| Formula | Space group | System | Method | Remark | Result | measured |
|---|---|---|---|---|---|---|
| InAuAg3La | R3m, No. 160 | - | MACE-MPA-0 (machine-learned potential) | - | incompressibility 72 GPa | - |
| TiS3 | Cmcm | - | HSEsol | - | theoretical energy band gap 0.94 eV | TiS3 (P21/m): optical gap = 1.07 eV (at an unstated temperature, from the photocurrent's spectrum, on interconnected ribbons) |
| MoW2Ti2Ta | Amm2, No. 38 | - | PBEsol | - | E_f -0.06 eV atom⁻¹ | - |
| TaHf2Si6 | C222, No. 21 | - | SevenNet-0 (machine-learned potential) | - | mean atomic volume 15.5 Å3/atom | - |
| BaAgSn | P63/mmc | - | r²SCAN+SOC | without LO-TO splitting | maximum zone-center phonon frequency (no LO-TO splitting) 153 cm-1 | - |
| Ga2LaSb | P4/mmm, No. 123 | - | PBEsol | - | electronic density of states near the Fermi level (within about 0.2 eV) 0.405 states/eV per atom; G_Hill 40.60 GPa; E_Hill 100.8 GPa; elastic modulus C11 112.7 GPa; elastic modulus C12 53.68 GPa; elastic modulus C13 38.77 GPa | - |
| NbTiHfGe | P4mm, No. 99 | - | PBEsol | - | lowest optical phonon frequency at Γ (imaginary shown as negative) 138.1 cm-1 | - |
| HgAg2SiS4 | I-42m, No. 121 | - | optPBE-vdW | - | theoretical energy band gap 0.36 eV | - |
| Al4Ga2P3Sb3 | P3m1, No. 156 | - | r2SCAN | without LO-TO splitting | maximum zone-center phonon frequency (no LO-TO splitting) 442 cm-1 | - |
| Ga3NAs2 | I-4m2, No. 119 | +1% biaxial strain parallel to (001) | r2SCAN | without LO-TO splitting | maximum zone-center phonon frequency (no LO-TO splitting) 442 cm-1 | - |
| Hf2S3Te | P3m1, No. 156 | - | HSE06+D3(BJ) | - | theoretical energy band gap 0.00 eV | - |
| NiPtRu2 | Cmmm, No. 65 | - | MACE-MPA-0 (machine-learned potential) | without LO-TO splitting | maximum zone-center phonon frequency (no LO-TO splitting) 198 cm-1 | - |
| PtRh2LuB | P4/mmm, No. 123 | - | PET-OMat-S (machine-learned potential) | - | G_Hill 74.79 GPa; E_Hill 198.5 GPa; elastic modulus C11 314.3 GPa; elastic modulus C12 133.3 GPa; elastic modulus C13 118.9 GPa; elastic modulus C33 350.6 GPa | - |
| hexagonal Ga2S3 | P61 | +1% biaxial strain in the (11-20) plane | HSEsol | - | theoretical E_g^dir 2.794 eV | unstrained Ga2S3 (Cc): band gap = 3.2 eV |
| Al4InSb5 | I-4m2, No. 119 | - | PBEsol | - | mean atomic volume 30.2 Å3/atom | - |
| Al3Pt4La | R-3m, No. 166 | +2.25% biaxial strain parallel to (11-20) | r2SCAN | - | mean atomic volume 18.2 Å3/atom | - |
| Ru7Ag | P4/mmm, No. 123 | keeping the AgCu7 lattice | SevenNet-0 (machine-learned potential) | without LO-TO splitting | maximum zone-center phonon frequency (no LO-TO splitting) 301 cm-1 | - |
| CeOHI | R-3m | - | rVV10 | - | mean atomic volume 19.1 Å3/atom | - |
| CsRbH4N2 | Pm | +3% biaxial strain in the (001) plane | r2SCAN | - | unit-cell parameter a 5.148 angstrom; unit cell dimension b 4.221 angstrom; unit-cell parameter c 6.490 angstrom; density 3.004 g/cm3; ⟨d_NN⟩ 1.521 angstrom; shortest center-to-vertex distance in the H coordination polyhedron 1.024 angstrom | - |
| Rh2Cd | Fd-3m, No. 227 | - | r2SCAN | - | mean atomic volume 16.2 Å3/atom | - |
| ZrSe | P6_3/mmc, No. 194 | - | PBEsol | - | ab-plane electron-phonon resistivity at 300 K 28.58 micro-ohm cm; phonon resistivity ρ_ph parallel to c at T = 300 K 25.92 micro-ohm cm; total EPC strength λ 0.399; mean free path l_e of conduction electrons at 300 K 10.17 nm | - |
| BaN6 | Fddd | - | r2SCAN | - | electron effective mass 0.84 m_0 | - |
| Ti4ZrN4 | I4/m | - | HSE06 | - | theoretical energy band gap 0.00 eV | - |
| Al2RhIr | Fm-3m, No. 225 | - | MS1 | - | mean atomic volume 13.3 Å3/atom | - |
| In2Al2As3Bi | Amm2, No. 38 | - | r2SCAN | - | density 5.373 g/cm3; ⟨d_NN⟩ 2.562 angstrom; unit-cell parameter a 4.253 angstrom; unit cell dimension b 8.597 angstrom; unit-cell parameter c 12.13 angstrom; mean Bi-site bond distance (CN = 4) 2.745 angstrom | - |
| Zn4Hg3CdTe8 | P3m1, No. 156 | - | PET-OMat-S+D3(BJ) (machine-learned potential) | - | mean atomic volume 31.5 Å3/atom | - |
| MgSiS3 | R-3 | - | r2SCAN | - | unit-cell parameter a 6.018 angstrom; unit-cell parameter c 17.06 angstrom; density 2.767 g/cm3; ⟨d_NN⟩ 2.346 angstrom; average distance between Mg and its 6 nearest neighbours 2.589 angstrom | - |
| BeNa2S2 | Ibam, No. 72 | - | mBEEF | - | E_f -1.28 eV atom⁻¹ | - |
| Ga2AlLa3Ba3Si3 | C2, No. 5 | - | PET-OMat-S (machine-learned potential) | - | G_Hill 12.92 GPa; E_Hill 34.09 GPa; polycrystalline Poisson's ratio ν (Hill average) 0.319; polycrystalline longitudinal sound velocity 3.147 km/s; transverse acoustic velocity v_T in polycrystalline form 1.624 km/s; Debye temperature Θ_D from the average sound velocity 173.3 K | - |
| Sn4Mg2NaKO10F2 | C2/m, No. 12 | - | SOGGA11 | doubtful: it includes the strain energy of another functional's geometry | E_f -1.70 eV atom⁻¹ | - |
| Ti3C2N | P-3m1, No. 164 | - | r²SCAN-L | doubtful: it includes the strain energy of another functional's geometry | E_f -1.33 eV atom⁻¹ | - |
| AlCu2BS4 | I-4, No. 82 | biaxially strained by +1.6% in the (001) plane, cell otherwise fixed | HISS | - | theoretical E_g^dir 3.519 eV; energy relative to the unstrained structure 5.295 meV atom⁻¹; average in-plane normal stress (+ tensile, − compressive) 3.139 GPa | - |